Computed values

- Mg2SiO4 (magnesium orthosilicate) in Fd-3m, +1.5% axial strain in the [111] direction: PBEsol+D3(BJ) V/N 9 Å3/atom; vs expt.: unstrained Mg2SiO4 (Fd-3m): volume 9.36 Å³/atom (diffraction)
- Ta2NbSn3Se6 in P-62m: DFT-PBEsol formation energy from the elements -0.7 eV per atom
- CuC2N2S2 in P-1: optB86b-vdW+SOC (remark: not the ground state) max. atomic spin moment m_s 0.417 μ_B, largest absolute orbital contribution to an atom's magnetic moment 0.035 μ_B; vs expt.: ordered moment 0.3 μB (triclinic chain structure, for Cu, 1.4 K, powder neutron diffraction)
- La3CSb in Pm-3m: hybrid DFT (HSE06) density of states within about 0.2 eV of the Fermi energy 0.594 states/eV per atom
- VMoN in P4/nmm: r2SCAN+SOC density of states within about 0.2 eV of the Fermi energy 0.565 states/eV per atom
- AuCu2Sn in I-4m2: DFT (r2SCAN) ρ 11.70 g/cm^3, mean NN distance 2.811 angstrom, a-axis lattice constant 3.975 angstrom, c-axis lattice parameter 7.955 angstrom, mean distance between the copper site and the 12 closest atoms 2.812 angstrom
- CsNaMg2Sb2 in P4mm: DFT (r2SCAN) static dielectric constant κ 12
- ordered Ta0.5Nb0.5N in Cmc21: PET-OMAD-S (machine-learned potential) B_0 306 GPa